DFT results

Within r2SCAN+rVV10, lanthanum indium tin telluride (LaIn2SnTe4) (P2/m, #10) is found to have a mean atomic volume of 33 Å3/atom. Within r2SCAN, Pd5SiBi (P4/mmm) is found to have a mean atomic volume of 16 Å3/atom. potassium silver lanthanum bromide (K2AgLaBr6) (P21/c, #14) was studied in r2SCAN+rVV10, where its mean atomic volume equals 33 Å3/atom. Sc2Zn16Si (R3m) was studied in r2SCAN, where its mean atomic volume equals 15 Å3/atom. CuAu6Al2 (Fmmm) was studied in r2SCAN, where its mean atomic volume equals 16 Å3/atom. Within r2SCAN+rVV10, bismuth indium sulfide (Bi3InS6) (R3m, #160) is found to have a mean atomic volume of 25 Å3/atom. Within r2SCAN+rVV10, potassium cerium mercury bromide (KCeHg2Br8) (P-1, #2) is found to have a mean atomic volume of 34 Å3/atom. Measurements on YMnO3 (P63cm) find a volume of 12.41 Å³/atom (293 K, diffraction). Within r2SCAN+U, yttrium manganese oxide (YMnO3) (P21/m, #11) is found to have a mean atomic volume of 13 Å3/atom. In the lab, K3Bi2(PO4)3 (C2/c) shows a volume of 14.39 Å³/atom (293 K, diffraction). K3Bi2(PO4)3 (C2/c, #15) was studied in r2SCAN, where its mean atomic volume equals 14 Å3/atom. Within r2SCAN, the La-Co-Rh-Cu compound La8CoRh2Cu (P2/m, #10) is found to have a mean atomic volume of 31 Å3/atom. As measured, C12H22Co5O14 (P-1) has a volume of 9.26 Å³/atom (293 K, diffraction). Within r2SCAN+rVV10, C12H22Co5O14 (P-1, #2) is found to have a mean atomic volume of 9 Å3/atom. Within r2SCAN, francium lithium chloride (FrLi3Cl4) (Cmcm, #63) is found to have a mean atomic volume of 23 Å3/atom. Pd5AuBi (P4/mmm) was studied in r2SCAN, where its mean atomic volume equals 18 Å3/atom. Ca2Ir2Si2C (C2/m, #12) was studied in r2SCAN, where its mean atomic volume equals 17 Å3/atom. Within r2SCAN, the Ti-W-In compound Ti4WIn3 (P4/mmm, #123) is found to have a mean atomic volume of 18 Å3/atom. sodium palladium fluoride (Na6PdF8) (Fm-3m, #225) was studied in r2SCAN, where its mean atomic volume equals 13 Å3/atom. Within r2SCAN, the Y-Sc-Ru compound YSc2Ru2 (P4/mbm, #127) is found to have a mean atomic volume of 19 Å3/atom. the Pd-Cu-Ag compound PdCu2Ag (Cmmm, #65) was studied in r2SCAN, where its mean atomic volume equals 14 Å3/atom. Within r2SCAN+U+rVV10, rubidium chromium iodide (Rb2CrI5) (Cm, #8) is found to have a mean atomic volume of 43 Å3/atom. Within r2SCAN+rVV10, Ag4SeS (I41md, #109) is found to have a mean atomic volume of 23 Å3/atom. strontium gold arsenide (SrAu2As4) (Fddd, #70) was studied in r2SCAN+rVV10, where its mean atomic volume equals 24 Å3/atom. Within r2SCAN, TaNbMnFe (F-43m) is found to have a mean atomic volume of 14 Å3/atom. Within r2SCAN, the Pt-Sn compound Pt2Sn (Pnma, #62) is found to have a mean atomic volume of 17 Å3/atom. PbAu2Cl8 (I422) was studied in r2SCAN+rVV10, where its mean atomic volume equals 26 Å3/atom. Within r2SCAN, the La-Pd-Ga compound La3PdGa10 (Pmmm, #47) is found to have a mean atomic volume of 21 Å3/atom. Within r2SCAN, the Hf-Nb-Ru compound Hf2Nb3Ru (P63/mmc, #194) is found to have a mean atomic volume of 19 Å3/atom. When TbIr2Si2 (I4/mmm) is measured, the volume is 16.22 Å³/atom (diffraction). Within r2SCAN, ThCr2Si2-type TbIr2Si2 is found to have a mean atomic volume of 16 Å3/atom. Within r2SCAN, the Ca-Ag-Au compound CaAg2Au (P21/c, #14) is found to have a mean atomic volume of 21 Å3/atom. CaEu2YbAs2O (Immm) was studied in r2SCAN, where its mean atomic volume equals 24 Å3/atom. yttrium cobalt iron oxide (YCoFeO5) (P21/c, #14) was studied in r2SCAN+U, where its mean atomic volume equals 11 Å3/atom. the Sr-Au compound Sr3Au11 (Immm, #71) was studied in r2SCAN, where its mean atomic volume equals 22 Å3/atom. Measurements on SrAg2Sn2 (I4/mmm) find a volume of 25.58 Å³/atom (diffraction). Within r2SCAN, the Sr-Ag-Sn compound SrAg2Sn2 (P4/nmm, #129) is found to have a mean atomic volume of 26 Å3/atom.